Calculated properties

AlGa3O6 (space group Cm)
functional: PBEsol
V/N: 10 Å³/atom

InAs (space group Pa-3)
functional: MACE-MPA-0 (machine-learned potential)
V/N: 27 Å³/atom
expt.: InAs (F-43m): volume 27.79 Å³/atom (diffraction)